## orthorhombic Al$_2$SSe$_2$ [Imm2, no. 44]
HSE06 hybrid DFT results
lattice constant a: 3.827 Å
lattice constant b: 11.41 Å
lattice constant c: 5.609 Å
density: 3.309 g/cm³
mean distance to the nearest neighbour: 2.280 Å
mean distance from S to its 2 nearest neighbours: 2.182 Å

## orthorhombic Mo$_2$C (molybdenum hemicarbide) [Pbcn, no. 60], O$_{\mathrm{C}}$, 1 in 8
r2SCAN meta-GGA results
lattice constant a: 4.736 Å
lattice constant b: 6.071 Å
lattice constant c: 5.203 Å
mean distance from the doped site to its 6 nearest neighbours: 2.159 Å
change in volume per atom: 0.133 %

## orthorhombic BaHf$_2$O$_6$Pb [Amm2, no. 38]
r2SCAN meta-GGA results
lattice constant a: 8.310 Å
lattice constant b: 5.872 Å
lattice constant c: 5.927 Å

## monoclinic As$_2$Ga$_3$In$_2$P$_3$ [Cm, no. 8], Mg$_{\mathrm{Ga}}$ (site 2 of 3), 1 in 9
r2SCAN meta-GGA results
lattice constant a: 7.018 Å
lattice constant b: 4.056 Å
lattice constant c: 16.76 Å
mean distance from the doped site to its 4 nearest neighbours: 2.543 Å
change in volume per atom: 0.853 %

## rhombohedral AgLaMgPd [R3m, no. 160]
r2SCAN meta-GGA results
lattice constant a: 4.676 Å
lattice constant c: 14.54 Å
density: 6.832 g/cm³
mean distance to the nearest neighbour: 2.838 Å
shortest distance between two atoms: 2.742 Å

## Ca2Pd6Ge3 [P-62m]
r2SCAN meta-GGA results
lattice constant a: 7.392 Å
lattice constant c: 4.271 Å
density: 7.695 g/cm³
mean distance to the nearest neighbour: 2.552 Å
shortest distance between two atoms: 2.447 Å

## monoclinic AgCuGa$_2$Se$_2$Te$_2$ [C2, no. 5]
r2SCAN meta-GGA results
lattice constant a: 8.428 Å
lattice constant b: 11.62 Å
lattice constant c: 5.944 Å
β of the conventional cell: 134.2 °

## monoclinic As$_2$In$_3$P [Pm, no. 6]
r2SCAN meta-GGA results
lattice constant a: 7.400 Å
lattice constant b: 4.272 Å
lattice constant c: 10.46 Å

## cubic Ag$_3$NaS$_2$ [Fd$\bar{3}$m, no. 227]
r2SCAN meta-GGA results
lattice constant a: 12.41 Å
experimental value: a = 12.358 Å (diffraction)

## cubic AuBa$_3$Ca [Pm$\bar{3}$m, no. 221]
GGA-PBEsol results
lattice constant a: 6.318 Å

## tetragonal Ni$_3$S$_4$ (trinickel tetrasulfide) [I4$_1$/amd, no. 141], Mn$_{\mathrm{Ni}}$ (4-fold site), 1 in 12
r2SCAN meta-GGA results
lattice constant a: 6.623 Å
lattice constant c: 9.408 Å
mean distance from the doped site to its 4 nearest neighbours: 2.098 Å
change in volume per atom: -0.205 %

## Rb2Ag4S3 [C2/m], Pb substituting for Ag (8-fold site), 6.25% Pb
r2SCAN meta-GGA results
lattice constant a: 18.30 Å
lattice constant b: 4.279 Å
lattice constant c: 12.10 Å
mean distance from the doped site to its 8 nearest neighbours: 3.035 Å
change in volume per atom: 2.852 %